First-principles data

HISS gives NaInTiF6 (P312) a computed smallest valence-to-conduction band gap at the same k-point of 4.617 eV, a G_VRH of 7.22 GPa, a polycrystalline Young's modulus (Hill) of 19.53 GPa, an elastic constant C11 of 40.19 GPa, an elastic constant C12 of 25.54 GPa and an elastic constant C13 of 14.15 GPa.

HSE06 predicts that ordered CdS0.8Se0.2 (R3m) (6 GPa) has a computed smallest valence-to-conduction band gap at the same k-point of 1.872 eV.

mBJ predicts that CdHg4S4Se (R3m) has a computed smallest valence-to-conduction band gap at the same k-point of 0.789 eV.

HSE06 gives Ga3NP2 (Imm2) ((001) in-plane biaxial strain of -0.8%) a computed smallest valence-to-conduction band gap at the same k-point of 1.222 eV.

HSE06 gives ordered Cs0.75Na0.25Au (Pm-3m) a computed smallest valence-to-conduction band gap at the same k-point of 1.378 eV.

evGW0@r2SCAN gives SnCdSeTe (P63mc) a computed smallest valence-to-conduction band gap at the same k-point of 1.012 eV.

HISS predicts that LiYSSe (R3m) has a computed smallest valence-to-conduction band gap at the same k-point of 4.225 eV, a direction-averaged hole mass m_h (harmonic mean) of 0.814 m_e, a G_VRH of 26.07 GPa, a polycrystalline Young's modulus (Hill) of 66.32 GPa, an elastic constant C11 of 110.4 GPa and an elastic constant C12 of 32.93 GPa.

HLE17 gives PtSBr2 (P21/m) (+1% biaxial strain in the (100) plane) a computed smallest valence-to-conduction band gap at the same k-point of 1.654 eV.

HSE06+D3(BJ) predicts that RaAl2Br6 (R3) (lattice parameters set to RaGa2Br6 values) has a computed smallest valence-to-conduction band gap at the same k-point of 4.446 eV.

GW (G₀W₀@HSE06) gives Sr2BiSbO6 (R-3) a computed smallest valence-to-conduction band gap at the same k-point of 4.743 eV.

GFN1-xTB (tight binding) predicts that 21R-SiC (R3m) has a computed smallest valence-to-conduction band gap at the same k-point of 2.969 eV. As measured, SiC (cubic, F-43m) has a smallest direct gap of 6.0 eV (300 K).

r2SCAN+D3(BJ)-ATM predicts that Ag2GaBSSe3 (P1) has a computed smallest valence-to-conduction band gap at the same k-point of 1.690 eV.

HSE12 gives In3Ga3P5As (P3m1) a computed smallest valence-to-conduction band gap at the same k-point of 1.332 eV.

r2SCAN gives Ga2SeTe2 (Imm2) (+3% (001) biaxial strain, out-of-plane dimension fixed) a computed smallest valence-to-conduction band gap at the same k-point of 1.340 eV. Experiment gives unstrained Ga2SeTe2 (defect zincblende, vacancies without long-range order, F-43m) a band gap of 1.27 eV (optical transmission and reflectance).

HSE06 gives HfPb2GeO8 (Pmmm) a computed smallest valence-to-conduction band gap at the same k-point of 1.474 eV.

HSE06 gives ordered Y2Se2.5S0.5 (P-1) a computed smallest valence-to-conduction band gap at the same k-point of 2.237 eV.

HSE06 gives Lu5YO9 (P3m1) a computed smallest valence-to-conduction band gap at the same k-point of 5.605 eV.

HISS+SOC gives ordered Mg0.25Cd0.75S0.5Te0.5 (Pm) (lattice parameters set to MgZn3S2Te2 values) a computed smallest valence-to-conduction band gap at the same k-point of 2.172 eV.

LAK gives Ba2H3I (P-3m1) a computed smallest valence-to-conduction band gap at the same k-point of 3.311 eV.

HSE06 gives AgAlTe2 (I-42d) ((110) in-plane biaxial strain of -0.8%) a computed smallest valence-to-conduction band gap at the same k-point of 2.087 eV. In experiments on unstrained AgAlTe2 (I-42d), the band gap is 2.35 eV.

HISS predicts that ordered Ba0.5Sr0.5TaNO2 (I4mm) has a computed smallest valence-to-conduction band gap at the same k-point of 3.287 eV. When Ba0.5Sr0.5TaNO2 (alloy, Pm-3m) is measured, the band gap is 1.95 eV (diffuse reflectance).

r2SCAN gives TiSnSe4 (P-3m1) a computed smallest valence-to-conduction band gap at the same k-point of 0.455 eV.

PBEsol gives GeSi5 (Imm2) (+1% axial strain in the [001] direction) a computed smallest valence-to-conduction band gap at the same k-point of 0.950 eV.

HSE06 predicts that InSbO4 (I41/amd) (lattice parameters set to InPO4 values) has a computed smallest valence-to-conduction band gap at the same k-point of 3.759 eV.